Crystal, Space group, Case, Method, Volume [A^3/atom], experimental value
SrIrCuZn, R3m, under uniaxial strain of -0.5% in the [1-100] direction, r2SCAN+SOC, 21.2, -
TaW₃Ru₂, Cmm2, -, SOGGA, 15.2, -
LiCu2BiS4, I-42m, +0.75% biaxial strain in the (001) plane, r2SCAN+SOC, 21.0, -
In₄AlGaP₂Sb₄, P1, -, r2SCAN, 29.7, -
CaRu₂P₂, I4/mmm, -, HISS, 15.7, -
V₃Cu, Cmmm, -, HSE06, 12.8, -
Ba₂AgCuTe₂F₂, P-4m2, -, LDA, 22.2, -
wurtzite boron nitride, -, under uniaxial strain of +1.2% in the [11-20] direction, GFN1-xTB (tight binding), 6.0, unstrained BN (F-43m): volume 5.91 Å³/atom (diffraction)
CoNiCuAl₃, P3m1, -, r2SCAN, 11.9, -
tetragonal PbTiO3, P4mm, -, PET-OMAD-S (machine-learned potential), 12.6, "volume 12.68 Å³/atom (298 K, diffraction)"
PbCd₃Zn₂Se₆, Cm, -, HSE06, 27.5, -
ordered Cd₀.₇₅Zn₀.₂₅Te, Amm2, under uniaxial strain of -1.5% in the [100] direction, r2SCAN+rVV10+SOC, 32.7, -
SrCa₂LaNi, P4/mmm, -, SevenNet-l3i5 (machine-learned potential), 36.5, -
LaHfNbO₆, P-31c, -0.5% biaxial strain parallel to (0001), r2SCAN+D3(BJ)-ATM, 14.2, -
SrThBr₆, R-3, -, HSE06, 39.5, -
RbAuSeSO8, P1, -, HSE06, 16.4, -